Simulation summary

Q: What does HSE06+D3 give for triclinic C5H10N10O2 (P-1)?
A: The volume per atom is 10.4 Å3/atom.
In the lab, it shows a volume of 10.41 Å³/atom (100 K, diffraction).

Task: estimate the PBEsol+SOC result for tetragonal Ti4MoCu3 (P4/mmm).
Answer: total magnetic moment per atom 0.24 μ_B/atom

Task: estimate the HSE06 result for NiAs-type BaO (P63/mmc) (remark: doubtful: two programs disagree under PBEsol).
Answer: imaginary refractive index (193 nm) 0.834

Task: estimate the PBEsol result for Ca5Bi2O2 (P4/mmm).
Answer: threshold energy for strong absorption (10 per micrometer) 1.488 eV, 589 nm reflectivity 33.37 %, refractive index n (λ = 589 nm) 3.385, imaginary refractive index (589 nm) 1.045, refractive index n (λ = 193 nm) 1.034 and imaginary refractive index (193 nm) 1.716